DFT results

Mg₄VO₅ (#87) / hybrid DFT (HSE06) / cell volume per atom 9.4 Å3/atom
CsCu₂P (#141) / r2SCAN+rVV10 / cell volume per atom 26.4 Å3/atom
Ti₃Nb₃Sn₂ (#155) / DFT (r2SCAN) / cell volume per atom 18.3 Å3/atom
scheelite-type HfGeO₄ / DFT (r2SCAN) / cell volume per atom 10.3 Å3/atom; vs experimental value: volume 10.34 Å³/atom (diffraction)
La₂TcN₃ (#71), spin-restricted / DFT (r2SCAN) / cell volume per atom 15.5 Å3/atom
V₃Ga₂N (#213) / DFT (r2SCAN) / cell volume per atom 11.8 Å3/atom
ReAlGe (#107) / DFT (r2SCAN) / cell volume per atom 14.2 Å3/atom
Hf₃TaN (#221) / DFT (r2SCAN) / cell volume per atom 17.5 Å3/atom
ZrSnO₄ (#65) / hybrid DFT (HSE06) / cell volume per atom 12.4 Å3/atom
ScIr₂O₆ (#136) / DFT (r2SCAN) / cell volume per atom 11.1 Å3/atom
Rh₂AgZn₃ (#123) / DFT (r2SCAN) / cell volume per atom 14.0 Å3/atom
LaNiRhIn (#51) / r2SCAN+rVV10 / cell volume per atom 20.0 Å3/atom
Y3GaTe2 (C2/m) / DFT (r2SCAN) / cell volume per atom 28.6 Å3/atom
CuCrTeO6 (P42nm) / r2SCAN+U / cell volume per atom 10.3 Å3/atom
Cu2ZnSiSe3S (Cm) / DFT (r2SCAN) / cell volume per atom 20.3 Å3/atom
TiV₃O₉ (#12) / r2SCAN+U / cell volume per atom 11.9 Å3/atom